Q: What does EAM (force field) give for ordered Mo₀.₅W₀.₅Pt₂ (No. 47) (superlattice with 1/1 periodicity)?
A: The bulk modulus is 198 GPa.

Q: What does PET-OMat-S+D3(BJ) (machine-learned potential) give for ordered Cd₀.₅Hg₀.₅Te (No. 156) (superlattice with 3/3 periodicity)?
A: The bulk modulus is 41 GPa.

Q: What does PET-MAD-S 1.6 (machine-learned potential) give for BCSc₄ (No. 115) (superlattice with 2/2 periodicity)?
A: The bulk modulus is 53 GPa.

Q: What does r2SCAN+D3(BJ) give for 3R-NbS2 (R3m)?
A: The bulk modulus is 53 GPa.
When it is measured, the bulk modulus is 57 GPa (3-layer polytype, powder X-ray diffraction in a diamond anvil cell to 14 GPa).

Task: estimate the DFT-PBEsol result for Ir₂Pb₃ (No. 164).
Answer: bulk modulus 116 GPa

Q: What does DFT-PBEsol give for Nb2CoIrSi2 (P-4m2) (2 + 2 superlattice)?
A: The bulk modulus is 213 GPa.

Task: estimate the SevenNet-l3i5 (machine-learned potential) result for ordered Sr₀.₅Ca₀.₅IrO₃ (No. 38) (superlattice with 1/1 periodicity).
Answer: bulk modulus 148 GPa

Q: What does SevenNet-0 (machine-learned potential) give for Ca₂GeLaN (No. 123)?
A: The bulk modulus is 57 GPa.

Task: estimate the MACE-MPA-0 (machine-learned potential) result for B₃Mo₂ (No. 63).
Answer: bulk modulus 332 GPa

Q: What does PET-OMat-S (machine-learned potential) give for RhNi3 (I4/mmm)?
A: The bulk modulus is 200 GPa.

Q: What does PET-OMAD-S+D3(BJ) (machine-learned potential) give for InBiTeSe (R-3m) (2 + 2 superlattice) (remark: doubtful: it relaxed to a cell whose proportions differ from the given one's by over 8%)?
A: The bulk modulus is 44 GPa.

Task: estimate the MACE-MPA-0 (machine-learned potential) result for Pd4Au (Immm).
Answer: bulk modulus 143 GPa